First-principles data

We ran revPBE+D3(BJ) on Cu3 In5 Sb1 Sn3 in Amm2, orthorhombic and found that its volume is 23.3 Å³ per atom.
When HfNBr in Pmmn (at 4 GPa) is calculated with optB88-vdW, the volume is 19.5 Å³ per atom. When HfNBr (Pmmn) at ambient pressure is measured, the volume is 21.12 Å³/atom (diffraction).
When ordered Ge₀.₅Si₂.₅N₄ in I4̄, tetragonal (+1.6% (001) biaxial strain) is calculated with SevenNet-l3i5 (machine-learned potential), the volume is 10.2 Å³ per atom.
We ran r2SCAN on Au2 Bi1 O4 Sc1 in P3̄m1, trigonal (-0.75% (0001) biaxial strain) and found that its volume is 15.8 Å³ per atom.